Simulation summary

In the lab, unstrained Si3N4 (cubic spinel, Fd-3m) shows a band gap of 4.8 eV (powder, soft X-ray absorption and emission spectroscopy). HSE06@PBE predicts that gamma-Si₃N₄ [Fd-3m] (biaxially strained by +1% in the (001) plane) has a computed energy band gap of 4.46 eV.
GGA-PBEsol predicts that MgAg₂In [Fm-3m] has an average DOS within approximately ±0.2 eV of the Fermi level of 0.217 states/eV per atom and a ⟨v_F⟩ of 13.69 10⁵ m/s.
PET-OMAD-S (machine-learned potential) gives a 2D slab of ZrSnSe₄ (in-plane strain: +0.8%, biaxial) an elastic strain energy of 1.114 meV atom⁻¹ and an average in-plane stress σ_2D (+ tensile, − compressive) of 0.529 N/m.
GGA-PBEsol gives HfSnO4 [Cmmm] (+0.8% biaxial strain in the (001) plane) a computed E_g^dir of 2.224 eV.
GGA-PBE gives SnSi₂C₃ [P3m1] a volume per atom of 12.7 Å3/atom.
r²SCAN predicts that CdZnGe₄O₁₀ [Amm2] (at the lattice parameters of CdZnSn₄O₁₀) has a computed energy band gap of 0.25 eV.
GGA-PBE gives InGaAsBi [Pmm2] (at the lattice parameters of InGaAsSb) (remark: doubtful) an average DOS within approximately ±0.2 eV of the Fermi level of 0.067 states/eV per atom.
mBJ predicts that BaSnF₆ [R-3] (biaxially strained by +0.75% in the (0001) plane) has a computed E_g^dir of 7.758 eV.
rev-vdW-DF2 gives SnBiSbS₄ [R3m] a volume per atom of 25.2 Å3/atom.
PBE+D3(BJ) gives TlRbSn2I6 [P4/mmm] (remark: doubtful: the gap is so narrow that the bands may be crossed or inverted) a computed energy band gap of 0.08 eV.
GGA-PBE gives V₂TaNbO₈ [Immm] (FM) a volume per atom of 11.2 Å3/atom.
GGA-PBE gives SrBaZr₂O₆ [Fm-3m] (at the lattice parameters of SrBaTi₂O₆) an average nearest-neighbor distance of 2.156 Å and an average distance from the Zr site to its 6 nearest neighbors of 1.991 Å.